With PBEsol+D3(BJ), we obtain for CdMg2ZnS3Se in Cm (+1.2% biaxial strain in the (001) plane) a CBM effective mass of 0.19 m_e. With RPBE, we obtain for the cadmium manganese telluride Cd3Mn2Te5 in R-3m (ferromagnetic order) a magnetic moment per atom of 0.9 μ_B/atom. With revPBE+D3(BJ), we obtain for theta-Al2O3 a CBM effective mass of 0.39 m_e. With SevenNet-0 (machine-learned potential), we obtain for T2-phase NaNbO3 a ΔE (vs. Pm-3m phase) of -13.87 meV/atom. Calculations on beta-Si3N4 in P63/m (-0.75% (0001) biaxial strain) with DFT (PBE) yield an orientationally averaged effective hole mass (harmonic average) of 1.012 m_e, a strain energy of 2.106 meV/atom and a half-trace of the in-plane stress tensor (compression negative) of -4.144 GPa. Calculations on a sheet of GeSb2S4 with HSE06@PBE (remark: doubtful) yield an IP of 6.2 eV. With PET-OMat-S (machine-learned potential), we obtain for FeCo2Pd in Pmmm a modulus of rigidity (Hill average) of 51.78 GPa, a VRH Young's modulus of 139.0 GPa, a Voigt-Reuss-Hill Poisson ratio ν_VRH of 0.343, a polycrystalline P-wave velocity of 4.789 km s⁻¹, a transverse sound velocity v_t of the polycrystalline aggregate of 2.344 km s⁻¹ and a Θ_D (elastic) of 339.2 K. Calculations on the lead tin oxide PbSnO3 in P4mm with LDA+U yield a theoretical VBM–CBM gap of 1.1 eV. Experiment gives PbSnO3 (Fd-3m) a band gap of 2.8 eV (powder, UV-vis diffuse reflectance). With DFT (PBEsol), we obtain for δ′-NbN in P63/mmc (+1.6% strain applied along the [0001] axis) (remark: without LO-TO splitting) a highest-frequency Γ mode without LO–TO splitting of 644 cm^-1. With GFN1-xTB (tight binding), we obtain for PbSi5N8 in Pm a frequency of the lowest Γ-point optical mode (negative values denote imaginary frequencies) of 70.28 cm^-1. With SCAN, we obtain for WTiO4 in Pmmm (-1.5% biaxial strain in the (100) plane) a density of states N(E) averaged over approximately E_F ± 0.4 eV of 0.475 states/eV per atom. Calculations on Li2MnCl4 in Fmmm (-1.5% biaxial strain in the (001) plane) with DFT (PBEsol) yield a largest single-site spin moment (m_max) of 4.508 μB.